DFT results

SevenNet-0 (machine-learned potential) predicts that La3Y3Nb2O14 in Pm has a polycrystalline shear modulus in the Voigt-Reuss-Hill approximation of 64.66 GPa, a modulus of elasticity (Hill average) of 160.9 GPa, a frequency of the highest optical mode at Γ in the computed cell of 785.6 1/cm, a ν (Hill average) of 0.244, a longitudinal wave velocity of the polycrystalline aggregate of 5.780 km s⁻¹ and a polycrystalline shear wave velocity of 3.363 km s⁻¹. PET-OMat-S+D3(BJ) (machine-learned potential) gives monoclinic HfTi2VO8 in #8 a polycrystalline shear wave velocity of 3.296 km s⁻¹ and an elastic Debye temperature θD of 472.8 K. GGA-PBE gives the (11-20) surface of SiTiN2 in R-3m (6.9 Å film) a workfunction of 4.10 eV. GGA-PBE gives tetragonal MoH in #131 an electronic DOS in a window of about ±0.4 eV centered on the Fermi energy of 0.573 states/eV per atom. GGA-PBEsol predicts that the point defect V_Pt (q = 0) in trigonal platinum ditelluride (PtTe2) in #164 (27-atom supercell) has an avg. 1NN radial relaxation around the defect (+ outward, − inward) of 0.128 Å and a largest host-atom relaxation distance of 0.128 Å. GGA-PBEsol gives the (10-10) face of trigonal ZrTi2N3 in #164 (10.7 Å thick layer) (remark: doubtful: it includes the strain energy of another functional's geometry) a γ_surf of 2.82 J m⁻². vdW-DF-cx gives the (110) face of beta-cobalt aluminide (10.0 Å thick layer) (remark: doubtful: it includes the strain energy of another functional's geometry) a γ_surf of 2.57 J m⁻². GGA-PBEsol gives MgCd4HgS6 in Cm a calculated bandgap of 1.02 eV. SevenNet-l3i5 (machine-learned potential) predicts that orthorhombic Ge4SSeTe2 in #25 has a frequency of the highest optical mode at Γ in the computed cell of 250.0 1/cm. GGA-PBEsol gives a free-standing 2D crystal of monoclinic NbWS4 in #8 (thickness of 3 layers) a workfunction of 6.04 eV. GGA-PBEsol gives the (0001) surface of C40 TaSi2 in P6222 (8.8 Å film) (remark: doubtful: it includes the strain energy of another functional's geometry) a γ_surf of 2.63 J m⁻². HSE06@PBE predicts that monoclinic WMoS2Se2 in #8 has a calculated smallest valence-to-conduction band gap at the same k-point of 1.946 eV. Experiment gives WMoS2Se2 (alloy, P63/mmc) an optical gap of 1.74 eV (nanostructure, UV-Vis absorbance). PBE+D3(BJ) predicts that the point defect Bi_Te in 1T-zirconium ditelluride in #164 (substitution level 1/18) has an electronic DOS in a window of about ±0.4 eV centered on the Fermi energy of 0.394 states/eV per atom. GGA-PBE gives the (110) face of monoclinic CrFeB8 in #10 (7.4 Å thick layer) (remark: doubtful) a calculated bandgap of 0.00 eV. PBE+D3 gives the (10-10) face of aluminum nitride (AlN) (13.5 Å thick layer) a calculated bandgap of 2.80 eV. In experiments on bulk AlN (P63mc), the band gap is 6.0 eV (direct). r²SCAN predicts that the point defect Ga_Ge (site 2 of 2) in tetragonal Ge5SiN8 in #82 (substitution level 1/10) has an a-axis length of 6.796 Å, a c of 6.718 Å, a mean dopant-site bond length (CN = 4) of 1.913 Å and a relative change in mean atomic volume of 0.846 %.